PET-OMAD-S (machine-learned potential) run on KBaMo6Te6 (space group P-6) finished: mean atomic volume = 25.5 Å^3/atom
PBEsol run on HfZr2Co9 (space group No. 166) finished: mean atomic volume = 12.5 Å^3/atom
PET-OMat-S (machine-learned potential) run on rock salt SnTe (space group No. 225), under uniaxial strain of +1% in the [111] direction finished: mean atomic volume = 32.9 Å^3/atom; vs measured: unstrained SnTe (Fm-3m): volume = 31.11 Å³/atom (diffraction)
PBEsol run on Au2In4Sb (space group No. 107) finished: mean atomic volume = 22.6 Å^3/atom